Computed values

At the DFT-HSE06 level, Np<sub>2</sub>Se<sub>5</sub> (No. 137) (remark: doubtful: the k-mesh, or the interpolation on it, may be too coarse) shows a max. atomic spin moment m<sub>s</sub> of 3.499 μB.
According to DFT-PBEsol, UCuSb (No. 194) has an enthalpy of formation of -0.05 eV per atom.
At the DFT-r2SCAN level, La<sub>5</sub>YSe<sub>4</sub> (No. 87) shows a density of states within about 0.2 eV of the Fermi energy of 0.893 states/eV per atom.
According to DFT-PBEsol, Cs<sub>5</sub>AgO<sub>2</sub>Te (No. 123) has an elastic stiffness coefficient c<sub>33</sub> of 40.18 GPa, an elastic stiffness coefficient c<sub>44</sub> of 5.27 GPa, a Poisson's ratio (Hill) of 0.329, an isotropic aggregate V<sub>P</sub> of 2.582 km/s, a polycrystalline transverse sound velocity of 1.305 km/s and a Debye characteristic temperature from elastic data of 129.8 K.
According to DFT-PBEsol, K<sub>5</sub>PdAgO<sub>2</sub> (No. 123) (uniaxially strained by +2% along [001], zero transverse strain) has an E(ε) − E(0) of 1.948 meV atom⁻¹ and an axial stress under uniaxial loading (tensile positive) of 1.166 GPa.
At the HSE06+D3 level, beta-acetonitrile (MeCN) shows a m<sub>e</sub>* of 1.25 mₑ.
According to DFT-PBEsol, Li<sub>4</sub>PtO<sub>4</sub> (No. 87) (remark: without LO-TO splitting) has a highest phonon wavenumber at q = 0 (without LO–TO splitting) of 658 cm⁻¹.
According to rSCAN, MnFePtNi (P4mm) (remark: not the ground state; doubtful: it includes the strain energy of another functional's geometry) has an enthalpy of formation of -0.25 eV per atom.
According to HISS+SOC, La<sub>4</sub>PdAg<sub>3</sub> (No. 25) (biaxially strained by +1.5% in the (001) plane) has a calculated bandgap energy of 0.00 eV.
According to DFT-HSE06, GdCuO<sub>2</sub> (No. 166) has an enthalpy of formation of -2.47 eV per atom.
At the DFT (LDA) level, tetragonal TiRh (-3% axial strain in the [001] direction) shows a V/N of 14.0 Å^3/atom. Measurements on unstrained TiRh (P4/mmm) find a volume of 14.95 Å³/atom (diffraction).
According to DFT (LDA), Ti<sub>4</sub>CuAl<sub>5</sub> (No. 123) has a density of states within about 0.2 eV of the Fermi energy of 0.754 states/eV per atom.
According to rev-vdW-DF2, Pd4S (P-421c) has a density of states within about 0.4 eV of the Fermi energy of 0.609 states/eV per atom.
According to LDA (VWN), EuPt4Ag (F-43m) (remark: not the ground state) has a net magnetization of 1.10 μB/atom.
According to r²SCAN+D3(BJ), C<sub>18</sub>H<sub>8</sub>O<sub>4</sub> (No. 14) has a hole conductivity effective mass (directional harmonic mean) of 5.506 mₑ.
At the PBEsol+SOC level, BaPt (P63/mmc) shows a calculated bandgap energy of 0.00 eV.